Simulation summary

| crystal | symmetry | case | functional | remark | result | measured |
|---|---|---|---|---|---|---|
| ordered Mg0.5Zn0.5O | I4_1/amd | -2.4% axial strain along [001] at fixed cross-section | GGA-PBEsol | - | calculated energy gap 2.11 eV | Mg0.5Zn0.5O (alloy, P63mc): band gap 4.5 eV (film) |
| HfMnPtRh | F-43m | - | PET-OMat-S (machine-learned potential) | - | atomic volume 16.3 Å³ per atom | - |
| In4GaP4Bi | Imm2 | - | GFN1-xTB (tight binding) | without LO-TO splitting | highest Γ-point phonon frequency 337 1/cm | - |
| PbCdSe2 | R3m | - | HISS+SOC | - | calculated direct band gap 1.596 eV; hole effective mass m_h* harmonically averaged over directions 0.558 m_e | - |